DFT results

Q: What does vdW-DF-cx give for the (111) facet of isoferroplatinum (Pt₃Fe) (8.9 Å thick) (remark: not the ground state)?
A: The calculated band gap Eg is 0.00 eV.

Task: estimate the PBE result for the (112̄0) facet of CrSi [P6₃/mmc, no. 194] (4.2 Å thick).
Answer: calculated band gap Eg 0.00 eV
In experiments on bulk CrSi (P213), the band gap is 0 eV (metallic, no gap).

Task: estimate the HSE06@PBE result for the (101) facet of ordered Ba₀.₅Sr₀.₅Cl₂ [P4/mmm, no. 123] (16.3 Å thick).
Answer: calculated band gap Eg 6.52 eV

Task: estimate the PBE0@PBE result for the (112̄0) facet of TlAlPAs [P3m1, no. 156] (8.2 Å thick).
Answer: calculated band gap Eg 2.41 eV

Q: What does PBE give for the (100) facet of HfGeO₄ [Cmmm, no. 65] (9.7 Å thick)?
A: The calculated band gap Eg is 0.63 eV.

Task: estimate the LDA result for Al₆NP₂As₃ [Cm, no. 8].
Answer: calculated band gap Eg 0.31 eV

Q: What does PBE+D3 give for the (111) facet of vacancy-ordered double perovskite Cs₂SnBr₆ [Fm3̄m, no. 225] (12.5 Å thick)?
A: The calculated band gap Eg is 1.62 eV.

Q: What does SCAN give for a sheet of SnPS3 [R-3] (1 layer)?
A: The calculated band gap Eg is 1.94 eV.

Q: What does r2SCAN+D3(BJ) give for the (001) facet of CuZn₂As₂O₈ [P1̄, no. 2] (18.8 Å thick)?
A: The calculated band gap Eg is 1.58 eV.

Task: estimate the GW (G0W0 from PBE) result for MgO [P4/mmm].
Answer: calculated band gap Eg 3.66 eV
Experiment gives MgO (Fm-3m) a band gap of 7.8 eV.

Task: estimate the vdW-DF-C09 result for the (11-20) surface of SnGeSeTe [R3m] (6.4 Å film).
Answer: calculated band gap Eg 0.64 eV

Task: estimate the PBE+D3(BJ) result for a two-dimensional (2D) nanosheet of SnS₂.
Answer: calculated band gap Eg 1.65 eV

Task: estimate the PBE0@PBE result for the (112̄0) facet of ordered Ba₀.₅Ca₀.₅F₂ [R3̄m, no. 166] (6.2 Å thick).
Answer: calculated band gap Eg 7.95 eV

Q: What does PBEsol give for LuBiAl₂O₆ [R3, no. 146]?
A: The calculated band gap Eg is 2.63 eV.

Task: estimate the HSE06@PBE result for the (001) facet of B1 AgCl (10.9 Å thick).
Answer: calculated band gap Eg 2.58 eV
In the lab, bulk AgCl (Fm-3m) shows a band gap of 3.2 eV (298 K).

Task: estimate the HSE06 result for the (100) facet of ordered Ga₀.₅Al₀.₅As [Pmn2₁, no. 31] (8.1 Å thick).
Answer: calculated band gap Eg 2.23 eV